Computed values

trigonal Hf2 S3 Se1 [P3m1], +1.5% biaxial strain in the (0001) plane by hybrid DFT (HSE06) => calculated minimum direct energy gap 2.259 eV
orthorhombic O4 Si1 Sn1 [C222₁], +2% biaxial strain in the (001) plane, other dimensions held by DFT-PBEsol (remark: doubtful) => hole effective mass (harmonic mean over directions) 3.899 m₀
wurtzite GaP [P63mc], +0.5% uniaxial strain along [11-20] by DFT-PBE => volume per atom 21.1 Å³ per atom; vs measured: unstrained GaP (F-43m): volume 20.24 Å³/atom (diffraction)
cubic Ba2 Hf1 O6 Ru1 [Fm3̄m], +0.75% uniaxial strain along [001] by DFT-PBEsol => magnetization M 0.20 μ_B/atom
orthorhombic Nb1 S8 Ta1 W2 [Cmmm], +3% shear strain between [001] and [100] by DFT-PBE => density of states N(E) averaged over approximately EF ± 0.4 eV 0.435 states/eV per atom
orthorhombic AgCuS (silver copper sulfide) [Cmcm], +1.5% biaxial strain in the (001) plane by DFT-PBE => lattice parameter a 4.033 angstrom, b 6.940 angstrom, c 8.358 angstrom, density ρ 5.777 g/cc, mean nearest-neighbour (NN) spacing 2.348 angstrom, shortest Cu–X distance (X in the first shell) 2.306 angstrom; vs measured: AgCuS (Cmcm): a = 4.06, b = 6.66, c = 7.99 Å (diffraction, on the paper's own axes); unstrained AgCuS (stromeyerite, Cmcm): density 6.26 g/cm³ (calculated from X-ray cell)
trigonal Al1 Cu2 Ga1 O4 [P3̄m1] by SevenNet-l3i5 (machine-learned potential) (remark: without LO-TO splitting) => ω_max(Γ) 760 1/cm
K2PtC2 [P-3m1], +3% uniaxial strain along [11-20] by PET-OMat-S (machine-learned potential) => volume per atom 25.0 Å³ per atom
Zr2SnPtS8, sheet by hybrid DFT (HSE06) => calculated minimum direct energy gap 1.815 eV
trigonal Ga1 In1 N1 Sb1 [P3m1], on the lattice of InAlNSb by PBE+D4 (remark: doubtful) => Fermi-surface average of vF 4.243 10⁵ m/s
monoclinic Cd1 Mg1 O4 Zn2 [Pm], +1% uniaxial strain along [001] by HSE06@PBE => calculated band-gap energy 2.38 eV
tetragonal Al3 Au1 La1 [I4mm], on the lattice of LaCuAl3 by revPBE => density of states N(E) averaged over approximately EF ± 0.2 eV 0.256 states/eV per atom
Sn3SiS2Se6 [P-3m1] by PET-OMAD-S+D3(BJ) (machine-learned potential) => volume per atom 21.9 Å³ per atom
tetragonal O4 Ti1 W1 [I4̄m2], at 5 GPa by DFT-PBEsol (remark: doubtful: the cell may not be fully relaxed) => volume per atom 10.5 Å³ per atom
ScAlO3 perovskite [Pnma], +0.75% biaxial strain in the (010) plane by DFT-PBEsol => lattice parameter a 5.265 angstrom, b 7.160 angstrom, c 4.962 angstrom, density ρ 4.259 g/cc, mean nearest-neighbour (NN) spacing 1.932 angstrom, shortest O–X distance (X in the first shell) 1.895 angstrom; vs measured: ScAlO3 (Pnma): a = 5.232, b = 7.205, c = 4.937 Å (283 K, diffraction, on the paper's own axes); unstrained ScAlO3 (perovskite, Pnma): density 4.28 g/cm³
tetragonal Co1 Cu2 Pt1 [P4mm] by EAM (force field) => bulk elastic modulus 150 GPa
trigonal Ba2 F1 N1 [P3̄m1], +4.5% biaxial strain in the (0001) plane, other dimensions held by DFT-PBE => electron effective mass m* 0.31 m₀
Pb2ZrSnO6 [I4/m], at 16 GPa by DFT-PBEsol => hole effective mass (harmonic mean over directions) 0.750 m₀
Zr2CSn MAX phase [P63/mmc] by DFT-PBEsol => density of states N(E) averaged over approximately EF ± 0.2 eV 0.400 states/eV per atom
NaCdSb [Pnma] by DFT-PBEsol (remark: without LO-TO splitting) => ω_max(Γ) 154 1/cm
beta-copper(I) iodide [P6₃mc] by hybrid DFT (HSE06) => calculated minimum direct energy gap 2.737 eV; vs measured: CuI (F-43m): band gap 2.95 eV
rhombohedral Al12 Dy2 Mn3 V2 [R3̄m] by DFT-PBE => lattice parameter a 9.004 angstrom, c 12.96 angstrom
perovskite barium stannate by DFT-PBEsol => volume per atom 14.1 Å³ per atom; vs measured: volume 13.87 Å³/atom (diffraction)
L12 TiPd₃, on the lattice of TiZn3 by DFT-PBEsol => mean nearest-neighbour (NN) spacing 2.729 angstrom, Pd-site bond length averaged over the 12 nearest neighbours 2.729 angstrom